Sc₂Ni₂Ge₃ (space group No. 63) ((001) biaxial strain, ε = -1.5%) was studied in GGA-PBEsol, where its volume per atom equals 15.1 Å³ per atom.
In₃AlN₂Sb₂ (space group No. 25) was studied in PET-OMAD-S (machine-learned potential), where its formation energy from the elements equals 0.05 eV/atom.
TiMn (space group P4/nmm) was studied in DFT-LDA (remark: doubtful: it includes the strain energy of another functional's geometry), where its formation energy from the elements equals -0.09 eV/atom.
Within GGA-PBEsol, MgIn₂AlSn₂ (space group No. 72) (remark: doubtful) is found to have an electronic density of states near the Fermi level (within about 0.4 eV) of 0.348 states/eV per atom.
Within HSE06 hybrid DFT, Ba₂SeH₂ (space group No. 139) is found to have an average electron effective mass of 0.46 m0.
Within MACE-MPA-0 (machine-learned potential), SrRh4P3 (space group P4/mmm) (+2.4% shear strain between [110] and [001]) is found to have a strain energy Es of 0.548 meV atom⁻¹ and a τ_shear of 0.439 GPa.
Within PBEsol+DMFT, FeZnZr2O6 (space group R3) is found to have a largest persistent d-electron local moment in the paramagnet of 3.855 Bohr magnetons and a maximum equal-time d-shell moment of 3.878 Bohr magnetons.
V₇Pd (space group No. 139) was studied in PET-OMAD-S (machine-learned potential), where its volume per atom equals 13.1 Å³ per atom.
Within PET-OMat-S (machine-learned potential), Sn₂Pb₁₃Si (space group No. 156) is found to have a formation energy from the elements of 0.30 eV/atom.
HgZn₄S₂Te₃ (space group No. 8) was studied in GGA-PBEsol, where its volume per atom equals 25.3 Å³ per atom.
InTlBr₆ (space group No. 148) was studied in r2SCAN meta-GGA, where its formation energy from the elements equals -0.87 eV/atom.
Within SevenNet-l3i5+D3(BJ) (machine-learned potential), K₂MoOCl₅ (space group No. 107) (uniaxial strain ε = -3% along [100]) is found to have a volume per atom of 25.5 Å³ per atom. In experiments on unstrained K2MoOCl5 (Pnma), the volume is 25.21 Å³/atom (diffraction).
Hf2ZrCo (space group Cmc21) was studied in r2SCAN meta-GGA, where its maximum first-shell Zr–neighbour separation r_max equals 2.555 Å.
Within Stillinger-Weber (force field), Cd₄Hg₂S₅Se (space group No. 156) is found to have an elastic stiffness c44 of 29.58 GPa, a Poisson's ratio νH in the Hill approximation of 0.269, a longitudinal sound velocity vl (polycrystalline) of 4.203 km s⁻¹, a polycrystalline shear wave velocity of 2.364 km s⁻¹ and a Debye temperature from elastic constants of 266.4 K.
Mn2Ir2Co2GaSi (space group P-4m2) was studied in HISS, where its net magnetization equals 1.29 μB per atom.
CoFCl (space group No. 11) (parallel spins) was studied in rev-vdW-DF2, where its highest spin magnetic moment among all atomic sites equals 2.531 Bohr magnetons.
CuAu-ordered GaP₀.₅As₀.₅ was studied in r2SCAN+rVV10, where its theoretical band gap equals 1.48 eV. Measurements on GaP0.5As0.5 (alloy, F-43m) find a band gap of 2.0 eV (300 K).
WCu2Zn (space group P4/mmm) was studied in r2SCAN-L, where its formation energy from the elements equals 0.14 eV/atom.
Within BLYP, BaZnGa₂Ge (space group No. 119) is found to have an electronic density of states near the Fermi level (within about 0.2 eV) of 0.307 states/eV per atom.
SrCuAs (space group No. 194) was studied in DFT-LDA, where its electronic density of states near the Fermi level (within about 0.2 eV) equals 0.097 states/eV per atom.
WO₃ (space group No. 60) (under an applied pressure of 12 GPa) was studied in HSE06 hybrid DFT (remark: doubtful: the result may have an error that comes from the set-up or the analysis), where its harmonic average of the effective mass of holes over crystal directions equals 3.072 m0.
Within GGA-PBEsol, WCo₈ (space group No. 139) is found to have an electronic density of states near the Fermi level (within about 0.2 eV) of 1.218 states/eV per atom, a degree of spin polarisation around EF of -53.56 %, a polycrystalline shear modulus in the Voigt-Reuss-Hill approximation of 125.9 GPa, an isotropic Young's modulus in the Voigt–Reuss–Hill (VRH) scheme of 324.6 GPa, an elastic stiffness c11 of 456.8 GPa and an elastic stiffness c12 of 100.1 GPa.
lithium niobite (LiNbO₂) was studied in PBEsol+DMFT, where its largest persistent d-electron local moment in the paramagnet equals 0.000 Bohr magnetons and its maximum equal-time d-shell moment equals 1.510 Bohr magnetons.
Within MACE-MPA-0 (machine-learned potential), Sc₂FeIr (space group No. 123) is found to have a softest optical mode frequency at q = 0 (negative if unstable) of 105.9 cm^-1.